crystal  space group  case  measured  method  average volume per atom [A^3/atom]
Sr2NBr  R-3m  -  volume 24.37 Å³/atom (diffraction)  PBEsol  24
beta-LiAl  Fd-3m  -  -  PBE  16
beta-HGaO2  Pmn2_1  -  HGaO2 (Pnma): volume 8.22 Å³/atom (293 K, diffraction)  LDA  8
BeZn2S3  P3m1  (10-10) biaxial strain, ε = +3%  -  PBEsol  18
SiGe  P-6m2  (0001) biaxial strain, ε = +2.4%  -  PBE  23
2H-GeC  -  external pressure of 1.5 GPa  -  TPSS  12
NiIn2  I4/mcm  -  -  MACE-MPA-0 (machine-learned potential)  19
ZnO  F-43m  -  ZnO (P63mc): volume 11.90 Å³/atom (298 K, diffraction)  r2SCAN  12
zinc-blende HgSe  F-43m  -  volume 28.07 Å³/atom (diffraction)  PBE  31
zinc-blende BP  F-43m  -3% uniaxial strain along [111]  unstrained BP (F-43m): volume 11.77 Å³/atom (diffraction)  PBEsol  11
LuNi2 Laves phase  -  -  volume 14.81 Å³/atom (diffraction)  r2SCAN  14
wurtzite ZnTe  P6_3mc  (0001) biaxial strain, ε = -3.6%  unstrained ZnTe (P63mc): volume 27.59 Å³/atom (diffraction)  AM05  27
Ba-I  -  -  volume 62.50 Å³/atom (5 K, diffraction)  r2SCAN  65
RuNi  P4/mmm  -  -  r2SCAN  12
AlB2-type HfB2  -  -  volume 9.90 Å³/atom (diffraction)  PBEsol  10
WC-type TaN  -  -  volume 10.78 Å³/atom (diffraction)  PBE  11
SnGeSi4  I-4m2  (001) biaxial strain, ε = +4.5%  -  GFN1-xTB (tight binding)  25
LaTe  P63/mmc  -  LaTe (Fm-3m): volume 33.32 Å³/atom (diffraction)  LDA  33
MgZnO2  R3m  (0001) biaxial strain, ε = +1.5%  -  PET-MAD-S 1.6 (machine-learned potential)  12
Ge  -  external pressure of 1 GPa  Ge (Fd-3m) at ambient pressure: volume 22.63 Å³/atom (diffraction)  Tersoff (force field)  22
stishovite (SiO2)  P4_2/mnm  -1% [110] uniaxial strain  unstrained SiO2 (P42/mnm): volume 7.77 Å³/atom (diffraction)  PET-MAD-S 1.6 (machine-learned potential)  8
orthorhombic SiS2  -  (100) biaxial strain, ε = -2.4%  unstrained SiS2 (Ibam): volume 24.65 Å³/atom (diffraction)  PBE+D3(BJ)  23
hcp Ag  -  (0001) biaxial strain, ε = -0.5%  unstrained Ag (P63/mmc): volume 17.81 Å³/atom (diffraction)  r2SCAN  17
delta-AuSn  -  -  volume 22.35 Å³/atom (diffraction)  PET-MAD-S 1.6 (machine-learned potential)  23
TaNb  Pm-3m  -  -  r2SCAN  18
cooperite (PtS)  -  external pressure of 5 GPa  PtS (P42/mmc) at ambient pressure: volume 18.36 Å³/atom (diffraction)  TPSS  18
Sc2NiPdSb2  P-4m2  -  -  PBEsol  20
NaInO2  R-3m  (0001) biaxial strain, ε = +1.2%  -  AM05  13
Cs2AgSbCl6 double perovskite  Fm-3m  (111) biaxial strain, ε = +3.6%  unstrained Cs2AgSbCl6 (Fm-3m): volume 30.32 Å³/atom (213 K, diffraction)  PBEsol  30
NbTaW2  P4/mmm  -  -  PBE  17
rock salt TiC  Fm-3m  (001) biaxial strain, ε = +2.4%  unstrained TiC (Fm-3m): volume 10.13 Å³/atom (diffraction)  r2SCAN  11
Li2AuGe  F-43m  -  volume 14.68 Å³/atom (diffraction)  PBEsol  15